Computed values

DFT-r2SCAN gives Fe3CrO8 (space group Cmmm) a ρ of 5.01 g/cc, a decomposition energy ΔEd (compound minus competing phases) of 78 meV per atom, a cohesion energy of 4.90 eV atom⁻¹ and a D(EF) of 0.32 per eV per atom.
r2SCAN+rVV10 predicts that CoGeNS2 (space group C2/m) has a ρ of 4.09 g/cc, a decomposition energy ΔEd (compound minus competing phases) of 85 meV per atom and a cohesion energy of 4.33 eV atom⁻¹.
DFT-r2SCAN predicts that Mg4SiN4 (space group Pbca) has a theoretical electronic band gap of 2.78 eV.
DFT-r2SCAN predicts that SiB10P10 (space group I4_1md) has an E_f of -0.43 eV atom⁻¹.
DFT-r2SCAN gives W3Al8 (space group C2/m) a shear modulus of 121 GPa and a Young's modulus (Y) of 290 GPa.
DFT-r2SCAN predicts that Co4GeSi (space group Pmn21) has a ρ of 8.54 g/cc, a decomposition energy ΔEd (compound minus competing phases) of 53 meV per atom, a cohesion energy of 4.72 eV atom⁻¹ and a D(EF) of 0.49 per eV per atom.
In experiments on Ni0.75Pd0.25 (alloy, Fm-3m), the saturation moment per atom is 0.59 μB. DFT-r2SCAN predicts that L12 Ni3Pd (space group Pm-3m) has a net magnetization of 0.68 Bohr magnetons per atom.
DFT-r2SCAN gives Sr2RuIO6 (space group P-1) a net magnetization of 0.00 Bohr magnetons per atom.
r2SCAN+rVV10 predicts that Cu2NiWS6 (space group P2_1) has a net magnetization of 0.00 Bohr magnetons per atom.
r2SCAN+U gives Er7Mn8O24 (space group Pm) a shear modulus of 74 GPa and a Young's modulus (Y) of 196 GPa.
r2SCAN+rVV10 gives MnGeTe2 (space group Pmn2_1) a mean atomic volume of 28.8 Å3/atom.
DFT-r2SCAN gives Ir3Cu5 (space group P4_132) a mean atomic volume of 12.7 Å3/atom.
DFT-r2SCAN gives Ag2IrWO6 (space group P-1) a ρ of 7.88 g/cc, a decomposition energy ΔEd (compound minus competing phases) of 74 meV per atom, a cohesion energy of 4.99 eV atom⁻¹ and a D(EF) of 0.15 per eV per atom.
r2SCAN+U predicts that BaCuInF7 (space group C2/c) has a shear modulus of 27 GPa and a Young's modulus (Y) of 69 GPa.
r2SCAN+U gives Sr3MnAsF5 (space group P6_3mc) a ρ of 4.38 g/cc and a decomposition energy ΔEd (compound minus competing phases) of 74 meV per atom.
DFT-r2SCAN gives ScIn4N5 (space group R3m) a mean atomic volume of 14.8 Å3/atom.
r2SCAN+U predicts that LiMg2CoMn2O8 (space group P4_32_12) has an E_f of -2.18 eV atom⁻¹.
DFT-r2SCAN gives ScCoGa (space group P-62m) an E_f of -0.45 eV atom⁻¹.
r2SCAN+U predicts that Mo2O(PO4) (space group I4_1/amd) has a mean atomic volume of 12.6 Å3/atom.
HSE06+D3 gives La3MoS6 (space group P2_1/m) a maximum on-site magnetic moment of 1.43 μB and a μ_0M_s of 0.00 T.
DFT-r2SCAN predicts that BaTi4Cu2 (space group Cmmm) (remark: the magnetic order is undecided) has a net magnetization of 0.03 Bohr magnetons per atom.
In experiments on ZnB2O4 (phase not stated), the density is 4.2 g/cm³ (single crystal). DFT-HSE06 gives ZnB2O4 (space group R-3) a theoretical direct band gap of 7.14 eV, a ρ of 4.26 g/cc and a decomposition energy ΔEd (compound minus competing phases) of 98 meV per atom.
DFT-r2SCAN gives AgInS2 (space group P6_3mc) an E_f of -0.55 eV atom⁻¹.
DFT-r2SCAN gives Cu2Mg2O3 (space group Pmm2) a net magnetization of 0.00 Bohr magnetons per atom.
DFT-r2SCAN gives Ta5N3 (space group P-3c1) an E_f of -1.05 eV atom⁻¹.
DFT-r2SCAN gives Cs3Fe2GaO6 (space group P2_1) an E_f of -1.85 eV atom⁻¹.
r2SCAN+U predicts that Bi17W3O33 (space group P1) has an E_f of -1.53 eV atom⁻¹.
DFT-HSE06 gives MnGeO3 (space group R3c) a theoretical direct band gap of 2.62 eV and a theoretical fundamental gap including spin–orbit effects of 2.61 eV.
r2SCAN+rVV10 predicts that ScHf(CN2)2N (space group P2_1/m) has an E_f of -1.02 eV atom⁻¹.
When CoS2 (Pa-3) is measured, the volume is 14.16 Å³/atom (295 K, diffraction). DFT-r2SCAN gives marcasite CoS2 a mean atomic volume of 14.4 Å3/atom.
DFT-r2SCAN predicts that YTi4Mn2(100) surface (space group I4/mmm) has a surface energy γ of 1.64 J m⁻².
DFT-r2SCAN gives RbN (space group P4/nmm) (remark: the magnetic order is undecided) a net magnetization of 0.03 Bohr magnetons per atom.